r2SCAN+rVV10 gives C12H22N2O2S2 (space group P-1) a volume of 8.4 A^3/atom. Experiment gives it a volume of 8.96 Å³/atom (173 K, diffraction). DFT-r2SCAN gives Ag15Pd2Ba2 (space group R-3m) a volume of 20.2 A^3/atom. DFT-r2SCAN gives SrMgCu2Ga2 (space group P-3m1) a volume of 19.5 A^3/atom. r2SCAN+U gives NaCoC2O6 (space group R-3) a volume of 9.7 A^3/atom. DFT-r2SCAN gives AlWFe2 (space group Fm-3m) a volume of 12.8 A^3/atom. r2SCAN+rVV10 gives HfSc2Rb2Te6 (space group C2/m) a volume of 35.5 A^3/atom. DFT-r2SCAN gives ZrNiAg (space group P4/nmm) a volume of 16.6 A^3/atom. r2SCAN+U gives rhombohedral cuprous ferrite a volume of 11.4 A^3/atom. When CuFeO2 (R-3m) is measured, the volume is 11.41 Å³/atom (diffraction). DFT-r2SCAN predicts that RhV3Nb4 (space group P4/mmm) has a volume of 15.7 A^3/atom. DFT-r2SCAN gives CuRh6Ti5 (space group Immm) a volume of 14.4 A^3/atom. DFT-r2SCAN predicts that La3Pd4Zn4 (space group Immm) has a volume of 20.5 A^3/atom. r2SCAN+rVV10 gives TlSe-type thallium indium disulfide (space group I4/mcm) a volume of 25.3 A^3/atom. Experiment gives TlInS2 (P63/mmc) a volume of 23.43 Å³/atom (diffraction). r2SCAN+U gives NiLa2Ba2Te2O12 (space group R-3) a volume of 13.7 A^3/atom. DFT-r2SCAN gives Ga4Pd2IrSr (space group R-3m) a volume of 18.5 A^3/atom. DFT-r2SCAN predicts that Li2CeNdO2Te2 (space group P4mm) has a volume of 21.0 A^3/atom. DFT-r2SCAN gives ZrMgNa2S4 (space group P2/m) a volume of 20.1 A^3/atom. DFT-r2SCAN predicts that Zn2Ru5B4 (space group Pbam) has a volume of 10.9 A^3/atom. DFT-r2SCAN gives Pb3Y2Sn3S12 (space group Pmc21) a volume of 23.2 A^3/atom. DFT-r2SCAN predicts that RuIrGaGe (space group F-43m) has a volume of 13.8 A^3/atom. DFT-r2SCAN gives AuCu3Y2Ge4 (space group P-4m2) a volume of 17.5 A^3/atom. r2SCAN+rVV10 predicts that PuH2P2O6 (space group P-3m1) has a volume of 13.4 A^3/atom. r2SCAN+U predicts that MnNa2GeF6 (space group R3) has a volume of 13.6 A^3/atom. DFT-r2SCAN gives Sr8Mn3N9 (space group P21/c) a volume of 18.1 A^3/atom. In experiments on it, the volume is 18.43 Å³/atom (293 K, diffraction). DFT-r2SCAN gives Ir2CrTiB2 (space group P-62m) a volume of 11.3 A^3/atom.